Simulation summary

When alpha-Zn$_3$P$_2$ (P4$_2$/nmc, tetragonal) is calculated with HSE06, the lattice constant a is 8.094 Å and the lattice constant c is 11.400 Å. When it is measured, a = 8.113, c = 11.473 Å (tetragonal).
When CaCu5-type LaNi$_5$ is calculated with LAK, the lattice constant a is 5.081 Å and the lattice constant c is 4.017 Å. As measured, it has a = 5.02, c = 3.98 Å (CaCu5 type).
When B2 ScAg (Pm-3m) is calculated with LDA, the lattice constant a is 3.339 Å. When it is measured, a = 3.412 Å (experimental lattice constant quoted from earlier work).
We ran r²SCAN+D3 on Hf$_2$InC MAX phase and found that its lattice constant a is 3.302 Å and its lattice constant c is 14.721 Å. In experiments on Hf2InC (P63/mmc), a = 3.31 Å (powder, X-ray diffraction).
When spodumene (LiAlSi$_2$O$_6$) is calculated with r²SCAN+D3, the lattice constant a is 9.459 Å, the lattice constant b is 8.355 Å, the lattice constant c is 5.205 Å and the cell angle β is 110.37 degrees. In experiments on LiAlSi2O6 (C2/c), a = 5.22, b = 8.395, c = 9.099 Å (monoclinic pyroxene (alpha-spodumene), single crystal, 294 K, I2/a setting, single-crystal X-ray diffraction, on the paper's own axes).
We ran vdW-DF2 on CrB-type ScSi and found that its lattice constant a is 4.061 Å, its lattice constant b is 10.011 Å and its lattice constant c is 3.721 Å. As measured, it has a = 3.988, b = 9.882, c = 3.659 Å (powder, experimental cell quoted from ICSD 42946, on the paper's own axes).
When CsCl-type TlI (Pm-3m, cubic) is calculated with RPBE, the lattice constant a is 4.445 Å. When it is measured, a = 4.21 Å (CsCl type).
When higher manganese silicide Mn$_{15}$Si$_{26}$ is calculated with PBE, the lattice constant a is 5.490 Å and the lattice constant c is 65.023 Å. Measurements on it find a = 5.525 Å (298 K).
We ran BEEF-vdW on Ba$_2$V$_4$Te$_3$O$_{18}$ (C2/c, monoclinic) (remark: it relaxed far from the starting structure) and found that its lattice constant a is 20.732 Å, its lattice constant b is 5.867 Å, its lattice constant c is 14.936 Å and its cell angle β is 99.25 degrees.
We ran PBE on orthorhombic PtSi and found that its lattice constant a is 5.657 Å, its lattice constant b is 3.634 Å and its lattice constant c is 5.986 Å. Measurements on it find a = 5.93 Å (oP8, on the paper's own axes).
We ran PBEsol on CdI2-type TiCl2 (P-3m1) and found that its lattice constant a is 3.214 Å and its lattice constant c is 6.795 Å. In the lab, TiCl2 (P-3m1) shows a = 3.561, c = 5.875 Å.
We ran r²SCAN0 on Li2O (Fm-3m) and found that its lattice constant a is 4.537 Å. Measurements on it find a = 4.619 Å (antifluorite).
When HgCr2Se4 (Fd-3m) is calculated with r²SCANh, the lattice constant a is 10.815 Å. Experimentally, it has a = 10.753 Å (cubic).
When sphalerite-type CdSe is calculated with BEEF-vdW, the lattice constant a is 6.248 Å. When it is measured, a = 6.05 Å (cubic, 300 K).
We ran PBE on RhGa$_3$ (P4$_2$/mnm, tetragonal) and found that its lattice constant a is 6.552 Å and its lattice constant c is 6.680 Å. When RhGa3 (P42/mnm) is measured, a = 6.481, c = 6.527 Å (powder XRD).
We ran rev-vdW-DF2 on Na$_2$ZnGe$_2$Se$_6$ (I4/mcm, tetragonal) and found that its lattice constant a is 7.785 Å and its lattice constant c is 18.869 Å. When it is measured, a = 7.757, c = 18.734 Å (293 K, diffraction).
We ran RPBE on hexagonal Na3Sb (P63/mmc) and found that its lattice constant a is 5.455 Å and its lattice constant c is 9.707 Å. In experiments on it, a = 5.37 Å (hP8).
We ran vdW-DF2 on zinc-blende ZnS (F-43m, cubic) and found that its lattice constant a is 5.575 Å. In the lab, it shows a = 5.409 Å (sphalerite, 298 K).
When BiCdO$_2$Cl (P2$_1$/m, monoclinic) is calculated with r2SCAN, the lattice constant a is 6.119 Å, the lattice constant b is 4.158 Å, the lattice constant c is 7.608 Å and the cell angle β is 100.80 degrees. In the lab, it shows a = 7.588, b = 4.14, c = 6.059 Å (293 K, powder X-ray diffraction, on the paper's own axes).
When NaYbS$_2$ (R-3m, rhombohedral) is calculated with rev-vdW-DF2, the lattice constant a is 3.925 Å and the lattice constant c is 19.687 Å. In experiments on it, a = 3.901, c = 19.736 Å (diffraction).
We ran r²SCAN-L on Cs$_2$HfF$_6$ (P-3m1, trigonal) and found that its lattice constant a is 6.377 Å and its lattice constant c is 5.012 Å. As measured, it has a = 6.39, c = 5 Å (hexagonal, powder, X-ray diffraction card).
We ran rVV10 on CaSnSiO$_5$ (C2/c, monoclinic) and found that its lattice constant a is 6.748 Å, its lattice constant b is 9.024 Å, its lattice constant c is 7.224 Å and its cell angle β is 113.32 degrees. Experiment gives it a = 6.668 Å (X-ray diffraction, on the paper's own axes).
When GdMnO$_3$ (Pnma, orthorhombic) is calculated with PBEsol, the lattice constant a is 5.619 Å, the lattice constant b is 7.533 Å and the lattice constant c is 5.271 Å. Experiment gives it a = 5.866, b = 7.431, c = 5.318 Å (diffraction, on the paper's own axes).
We ran r2SCAN on rock-salt LiCl (Fm-3m, cubic) and found that its lattice constant a is 5.118 Å. Experiment gives LiCl (Fm-3m) a = 5.14 Å (rock-salt, 323 K, salt in PDMS foam, dry N2, partly dehydrated, in situ XRD).
When cubic Laves phase LuFe$_2$ is calculated with BEEF-vdW, the lattice constant a is 7.221 Å. In experiments on it, a = 7.222 Å (C15 Cu2Mg type).
We ran HSEsol on orthorhombic Ag$_2$SO$_4$ (Fddd, orthorhombic) and found that its lattice constant a is 5.623 Å, its lattice constant b is 10.776 Å and its lattice constant c is 12.393 Å. Experimentally, Ag2SO4 (Fddd) has a = 5.82 Å (oF56, on the paper's own axes).
We ran r2SCAN on AsI$_3$ (R-3, rhombohedral) and found that its lattice constant a is 7.368 Å and its lattice constant c is 21.809 Å. In experiments on AsI3 (R-3), a = 7.187 Å (BiI3 type).
When CrF$_2$ (P2$_1$/c, monoclinic) is calculated with rVV10, the lattice constant a is 3.651 Å, the lattice constant b is 4.639 Å, the lattice constant c is 5.520 Å and the cell angle β is 121.35 degrees. Experimentally, it has a = 3.505 Å (diffraction cell quoted from ICSD 31827, on the paper's own axes).
We ran PBE+D3 on scheelite-type CaMoO4 (I41/a) and found that its lattice constant a is 5.235 Å and its lattice constant c is 11.433 Å. Measurements on CaMoO4 (I41/a) find a = 5.226, c = 11.43 Å (scheelite, 298 K, X-ray diffraction).
We ran BEEF-vdW on Cr$_2$GeC MAX phase and found that its lattice constant a is 2.957 Å and its lattice constant c is 12.045 Å. In the lab, Cr2GeC (P63/mmc) shows a = 2.95, c = 12.08 Å (MAX phase).
We ran vdW-DF3-opt2 on rock-salt SrSe (Fm-3m) and found that its lattice constant a is 6.228 Å. In the lab, SrSe (Fm-3m) shows a = 6.23 Å (cF8).
We ran BLYP on beta-K$_2$CrO$_4$ (remark: it relaxed far from the starting structure) and found that its lattice constant a is 7.990 Å, its lattice constant b is 6.313 Å and its lattice constant c is 10.496 Å. In experiments on K2CrO4 (Pnma), a = 5.92 Å (oP28, on the paper's own axes).